LDA predicts that Co7 Ge6 Sc4 [Im-3m] (uniaxially strained by +1.6% along [111], zero transverse strain) has a mean distance to the nearest neighbour of 2.458 Å, a shortest distance from Ge to its first shell of neighbours of 2.376 Å and a longest distance from Ge to its first shell of neighbours of 2.443 Å. PBE+D3 gives ordered Mg$_{0.5}$Zn$_{0.5}$SnO$_3$ [R3] ((0001)-plane biaxial strain: +3.6%) (remark: doubtful) a hole mass (harmonic mean over directions) of 1.995 m_e. GGA-PBEsol gives Cu2PF [R-3m] a calculated band gap of 0.0 eV. GGA-PBE predicts that Nb3 O8 Ti1 [Cmmm] has a bulk modulus of 229 GPa. GGA-PBE predicts that Lu1 O8 Sc1 Ta2 [P2] has a calculated smallest direct gap of 4.269 eV. HSE06 predicts that Hf2 O6 Ti1 [Immm] has a calculated band gap of 3.2 eV. GGA-PBEsol predicts that Co5 Fe1 [Cm] (under +5.4% shear between [001] and [010]) has a mean distance to the nearest neighbour of 2.400 Å, a shortest distance from Fe to its first shell of neighbours of 2.408 Å and a longest distance from Fe to its first shell of neighbours of 2.541 Å. MACE-MPA-0 (machine-learned potential) predicts that C5 Ge1 Si5 Sn1 [Cm] has a shear modulus (Hill average) of 76.60 GPa, a Young's modulus (Hill average) of 196.3 GPa, a Poisson's ratio (Hill average) of 0.282, a Vickers hardness (empirical estimate) of 11.57 GPa, a longitudinal speed of sound in a polycrystal of 7.782 km/s and a transverse speed of sound in a polycrystal of 4.290 km/s. GGA-PBE gives Mo6 Pb1 S4 Se4 [P-1] a formation energy of -0.6 eV/atom. GGA-PBE gives lanthanum aluminum germanide (LaAlGe) [P-6m2] (remark: doubtful) a density of states within about 0.2 eV of the Fermi level of 0.223 states/eV per atom. GGA-PBEsol predicts that Al6 Ga1 Sb7 [I-4m2] has a formation energy of -0.1 eV/atom. MACE-MPA-0 (machine-learned potential) predicts that a sheet of Nb2 Pd1 S6 (ε$_{biax}$ = -1% in plane) has an energy relative to the unstrained cell of 2.646 meV/atom and a mean in-plane stress, positive in tension of -1.266 N/m. GGA-PBEsol predicts that ordered W$_{0.25}$Mo$_{0.75}$ [P2/m] ((001)-plane biaxial strain: +1.5%) has a longest distance from Mo to its first shell of neighbours of 2.761 Å and a strain normal to the (001) plane of -1.280 %. PET-OMat-S (machine-learned potential) gives PbSiCSn [R3m] (remark: doubtful: it includes the strain energy of another functional's geometry) a formation energy of 0.5 eV/atom. GGA-PBE predicts that ordered Ba$_{0.5}$Sr$_{0.5}$TiO$_3$ [Fm-3m] ((110)-plane biaxial strain: +0.5%) has an energy relative to the unstrained cell of 0.584 meV/atom and a mean in-plane stress, positive in tension of 1.722 GPa. revPBE gives potassium tetrafluoroindate (KInF$_4$) [I-4m2] a hole mass (harmonic mean over directions) of 5.020 m_e. HSE06@PBE predicts that MgZnIn4O8 [F-43m] has a calculated smallest direct gap of 3.146 eV. HSE06@PBE gives La2 P2 Te1 Zn1 [P-6m2] a calculated band gap of 1.9 eV. MACE-MPA-0 (machine-learned potential) predicts that Nb1 O5 Ta1 [Cmcm] has a formation energy of -2.8 eV/atom. LAK gives B1 Ga2 In1 N4 [P3m1] (at p = 8 GPa) an electron effective mass of 0.25 m_e. GGA-PBEsol gives L12 scandium trialuminide (at p = 4 GPa) a volume of 16 Å³/atom. PET-OMat-S (machine-learned potential) gives N2 Sc1 Ti1 [P4/mmm] (at p = 10 GPa) a volume of 10 Å³/atom. GGA-PBE gives a sheet of Cd1 O2 Sn1 (remark: doubtful) an electron affinity of 2.0 eV. LAK predicts that scandium tantalate (ScTaO$_4$) [I4$_1$md] has an electron effective mass of 0.97 m_e. GGA-PBEsol predicts that a sheet of ordered WS$_{0.5}$Se$_{1.5}$ (in-plane uniaxial ε = -0.8%, ⊥ shortest lattice translation) has a hole mass (harmonic mean over directions) of 0.449 m_e, an energy relative to the unstrained cell of 0.881 meV/atom and a uniaxial stress, positive in tension of -1.072 N/m. r²SCAN gives La3 O6 Y1 [Pm] ((001)-plane biaxial strain: -1.5%) a longest distance from Y to its first shell of neighbours of 2.252 Å and a strain normal to the (001) plane of 1.913 %. HSE06@PBE gives Al2 As3 Ga4 P3 [Cm] (uniaxial [010] strain of +1%) a calculated band gap of 1.6 eV. PBEsol+D3(BJ) gives BiSbTe3 [R3m] (+2.25% uniaxial strain along [1-100]) a volume of 32 Å³/atom. MACE-MPA-0 (machine-learned potential) gives SrAl2TiO6 [P4/mmm] (on the lattice of SrAl2HfO6) an elastic constant C44 of 83.79 GPa, a Poisson's ratio (Hill average) of 0.260, a longitudinal speed of sound in a polycrystal of 8.076 km/s, a transverse speed of sound in a polycrystal of 4.601 km/s and an elastic Debye temperature of 699.9 K. GGA-PBE predicts that CuZnO2 [P3m1] has a density of 5.525 g/cm³, a mean distance to the nearest neighbour of 1.982 Å, a lattice constant a of 3.246 Å, a lattice constant c of 10.60 Å and a mean distance from the Cu site to its 4 nearest neighbours of 1.982 Å. GGA-PBE predicts that CdHgTe2 [P-4m2] has a formation energy of -0.3 eV/atom. GGA-PBE gives alpha-Ga$_4$GeO$_8$ a volume of 11 Å³/atom. In the lab, it shows a volume of 10.84 Å³/atom (diffraction).